DFT results

According to GGA-PBEsol, GeTi5C5Sn (space group Cm) has a formation energy of -0.22 eV per atom. According to GGA-PBEsol, Ti3Sr2BaO9 (space group Cmmm) has a formation energy of -3.26 eV per atom. At the GGA-PBEsol level, TaKO3 (space group Cmcm) shows a formation energy of -2.50 eV per atom. Experimentally, TaKO3 (perovskite, Pm-3m) has a formation enthalpy of -1408 kJ/mol, or -2.919 eV/atom (powder, calorimetry). According to PET-OMat-S (machine-learned potential), Ti2Zr2HfN5 (space group Immm) has a formation energy of -1.77 eV per atom. According to PET-OMat-S (machine-learned potential), Na2Br3 (space group R-3c) (remark: doubtful: it relaxed to a cell whose proportions differ from the given one's by over 8%) has a formation energy of -1.19 eV per atom. According to PW91, Ba2AlPSe6 (space group P4/mmm) (remark: doubtful: it includes the strain energy of another functional's geometry) has a formation energy of -0.89 eV per atom. According to GGA-PBE, Al2In2P3As (space group Pmm2) (remark: doubtful: it includes the strain energy of another functional's geometry) has a formation energy of -0.41 eV per atom. According to GGA-PBE, Al2GaInO6 (space group R3) (remark: doubtful: it includes the strain energy of another functional's geometry) has a formation energy of -2.29 eV per atom.